Computed values

formula  symmetry  system  method  compression modulus [GPa]  experiment
rhombohedral Mg$_2$SnSiO$_6$  R3, #146  -  DFT-PBE  157  -
rhombohedral Ga$_2$ScAlN$_4$  R3m, #160  -  PET-OMat-S (machine-learned potential)  212  -
hexagonal CuGa$_2$GeN$_4$  P$\bar{6}$m2, #187  -  PET-MAD-S 1.6 (machine-learned potential)  194  -
NiMo  P4/mmm  -  PET-OMat-S (machine-learned potential)  229  -
monoclinic InGa$_3$N$_3$As  Cm, #8  -  DFT (LDA)  130  -
rhombohedral Li$_4$AsCl  R$\bar{3}$m, #166  -  PET-OMat-S (machine-learned potential)  19  -
trigonal Ga$_3$NPAs  P3m1, #156  at the lattice parameters of Al$_3$NPAs  PET-OMAD-S (machine-learned potential)  95  -
monoclinic Al$_4$As$_3$Sb  Cm, #8  -  DFT-PBEsol  66  -
CsCl-type cobalt monoaluminide  -  -  DFT (LDA)  208  bulk modulus = 162 GPa
trigonal PdNiGe  P3m1, #156  -  PET-OMat-S (machine-learned potential)  108  -
In3GaSb4  Cm  -  DFT-PBEsol  44  -
orthorhombic HfCrW  Imma, #74  -  SevenNet-0 (machine-learned potential)  202  -
wurtzite zinc telluride  P6$_3$mc, #186  -  bond-order (force field)  59  ZnTe (F-43m): bulk modulus = 52 GPa
ZrCo6Si6  P6/mmm  -  MACE-MPA-0 (machine-learned potential)  202  -
rhombohedral Sc$_3$YAlN$_5$  R3m, #160  -  MACE-MPA-0 (machine-learned potential)  192  -
trigonal Cd$_5$HgSe$_5$Te  P3m1, #156  -  PET-OMat-S (machine-learned potential)  41  -
tetragonal W$_2$CoCu  P4/mmm, #123  -  PET-OMat-S (machine-learned potential)  226  -
La3Pd3As4  I-43d  -  MACE-MPA-0 (machine-learned potential)  69  -
trigonal Ag$_2$GaAlO$_4$  P$\bar{3}$m1, #164  -  DFT-PBE  145  -
tetragonal LaYAu$_2$Bi$_4$  P4mm, #99  -  PET-OMat-S (machine-learned potential)  56  -
trigonal Mg$_2$Cd$_2$HgS$_5$  P3m1, #156  -  PET-OMat-S (machine-learned potential)  53  -
hexagonal close-packed lanthanum metal  -  initially HCP  DFT-PBEsol  27  La (dhcp, P63/mmc): bulk modulus = 24.3 GPa
orthorhombic PbSn$_3$Ge$_4$  Amm2, #38  -  SevenNet-0 (machine-learned potential)  42  -
Ga4PAs2Sb  R3m  -  GFN1-xTB (tight binding)  59  -